Computed values

Task: estimate the PBE+D3(BJ) result for trigonal In4Ga4SSe7 in P3m1, trigonal ((0001) plane strained biaxially by -0.75%).
Answer: volume 26.2 Å³/atom

Task: estimate the SevenNet-l3i5 (machine-learned potential) result for tetragonal Pd6GeSi5 in P4mm, tetragonal.
Answer: bulk modulus 132 GPa

Q: What does GGA-PBEsol give for vesignieite (BaH2Cu3V2O10) in C2/m, monoclinic ((010) plane strained biaxially by +1%)?
A: The longest distance from Cu to its first shell of neighbours is 1.990 Å and the strain normal to the (010) plane is -1.264 %.

Q: What does r²SCAN give for β-LiPb (uniaxial [110] strain of -3.6%)?
A: The calculated band gap is 0.00 eV.

Q: What does PET-MAD-S 1.6+D3(BJ) (machine-learned potential) give for tetragonal Ba2TiSnO6 in P4/mmm, tetragonal ((110) plane strained biaxially by -0.75%)?
A: The energy relative to the unstrained cell is 1.712 meV/atom and the mean in-plane stress, positive in tension is -2.772 GPa.

Q: What does GGA-PBEsol give for hexagonal ZrTi5 in P-6m2, hexagonal (uniaxial [11-20] strain of +2%)?
A: The lattice constant c is 14.05 Å, the density is 5.147 g/cm³, the mean distance to the nearest neighbour is 2.827 Å, the shortest distance from Ti to its first shell of neighbours is 2.798 Å, the longest distance from Ti to its first shell of neighbours is 3.080 Å and the mean transverse strain is -0.672 %.

Q: What does MACE-MPA-0 (machine-learned potential) give for orthorhombic FeCo7 in Cmm2, orthorhombic (uniaxial [010] strain of -1%)?
A: The volume is 11.0 Å³/atom.

Task: estimate the r²SCAN result for a 2D sheet of Hf2Te2P (in the unit cell of Ti2Te2P).
Answer: mean distance to the nearest neighbour 2.680 Å, height between the outermost atoms 6.770 Å and mean distance from the Hf site to its 6 nearest neighbours 2.708 Å

Task: estimate the SevenNet-0 (machine-learned potential) result for tetragonal Ba6PtSnO2 in P4/mmm, tetragonal.
Answer: energy of formation -1.37 eV/atom

Q: What does GGA-PBEsol give for B1 gallium nitride (remark: doubtful: it includes the strain energy of another functional's geometry)?
A: The energy relative to the wurtzite structure is 437.9 meV/atom.

Q: What does MACE-MPA-0+D3(BJ) (machine-learned potential) give for tetragonal Si2CO2 in I-4m2, tetragonal (remark: doubtful: it relaxed to a cell whose proportions differ from the given one's by over 8%; without LO-TO splitting)?
A: The top optical phonon is 742 cm-1.

Task: estimate the GGA-PBEsol result for tetragonal Na2TaNbO6 in P4/mmm, tetragonal (remark: doubtful).
Answer: mean electron mass 0.39 m_e

Task: estimate the GGA-PBE result for cubic tin monosulfide in Fm-3m, cubic (in the unit cell of SnSe).
Answer: shear modulus (Hill average) 25.04 GPa, Young's modulus (Hill average) 60.07 GPa, elastic constant C11 77.98 GPa, elastic constant C12 11.00 GPa, elastic constant C44 20.58 GPa and Poisson's ratio (Hill average) 0.200
Measurements on SnS (Pnma) find a shear modulus of 23.1 GPa (at room temperature, from the speeds of sound, on a sintered polycrystal). Measurements on unstrained SnS (Pnma) find a Young's modulus of 39.6 GPa (ultrasonic pulse echo) and a Poisson's ratio of 0.251 (polycrystal, 97% dense, ultrasonic longitudinal and transverse speeds).

Task: estimate the GGA-PBEsol result for hexagonal TiCuSn in P63mc, hexagonal ([1-100], [11-20] shear strain component = +4.5%).
Answer: density of states within about 0.2 eV of the Fermi level 0.540 states/eV per atom, energy relative to the unstrained cell 6.217 meV/atom and shear stress 2.687 GPa

Task: estimate the PET-OMat-S (machine-learned potential) result for PtNi4 in R-3m.
Answer: bulk modulus 211 GPa

Q: What does r²SCAN give for triclinic Ge2SnSiO8 in P1, triclinic ((001) plane strained biaxially by -0.75%)?
A: The calculated band gap is 3.96 eV.

Q: What does GGA-PBEsol give for monoclinic MgFeO2 in C2/m, monoclinic (remark: not the ground state)?
A: The net moment is 0.00 μB/atom.

Task: estimate the GGA-PBEsol result for tetragonal Cs2RbBr3 in I4/mmm, tetragonal.
Answer: mean electron mass 0.36 m_e

Q: What does GGA-PBEsol give for trigonal MgZn2O3 in P3m1, trigonal (P = 8 GPa)?
A: The volume is 11.3 Å³/atom.

Q: What does PET-OMAD-S (machine-learned potential) give for cubic CsW2Se6 in Fd-3m, cubic?
A: The volume is 30.9 Å³/atom.

Task: estimate the GGA-PBE result for Ag3ScF2Cl4 in I4/mmm.
Answer: hole mass (harmonic mean over directions) 2.200 m_e

Task: estimate the LDA result for hexagonal RbVCl3 in P63/mmc, hexagonal ((0001) plane strained biaxially by +2.25%).
Answer: lowest optical phonon at the zone centre (negative if imaginary) 32.45 cm⁻¹

Task: estimate the GGA-PBE result for BaSrTi2O6 in Amm2 (+1.5% biaxial strain in the (001) plane).
Answer: volume 13.2 Å³/atom

Task: estimate the LDA result for orthorhombic GeZrO4 in Cmmm, orthorhombic.
Answer: energy of formation -2.85 eV/atom

Q: What does PW91 give for cubic TaWCo4 in F-43m, cubic (ferromagnetic)?
A: The net moment is 0.25 μB/atom.

Q: What does LDA give for orthorhombic VTaO2Se2 in Cmmm, orthorhombic (remark: doubtful: it includes the strain energy of another functional's geometry)?
A: The energy of formation is -1.65 eV/atom.

Task: estimate the GGA-PBE result for monoclinic IrCoAl2 in P21, monoclinic.
Answer: volume 13.3 Å³/atom

Task: estimate the GGA-PBE result for orthorhombic Ba2SrTi3O9 in Pmm2, orthorhombic.
Answer: lattice constant a 3.974 Å, lattice constant b 11.92 Å, lattice constant c 4.147 Å, density 5.491 g/cm³ and mean distance to the nearest neighbour 2.082 Å

Q: What does r²SCAN give for a sheet of Bi2Te2S (+3.6% uniaxial strain along a shortest lattice vector)?
A: The calculated band gap is 1.01 eV.

Task: estimate the GGA-PBEsol result for HfZrO4 in P21 (+3% biaxial strain in the (010) plane).
Answer: volume 11.5 Å³/atom

Task: estimate the SevenNet-0 (machine-learned potential) result for cubic scandium nitride ((001) plane strained biaxially by +4.5%).
Answer: volume 12.2 Å³/atom
When unstrained ScN (Fm-3m) is measured, the volume is 11.46 Å³/atom (diffraction).

Q: What does GGA-PBEsol give for layered hexagonal aluminum nitride in P63/mmc, hexagonal (P63/mmc starting geometry) (remark: without LO-TO splitting)?
A: The top optical phonon is 688 cm-1.
In the lab, AlN (F-43m) shows a highest zone-centre phonon of 646 cm⁻¹ (film, infrared spectroscopic ellipsometry).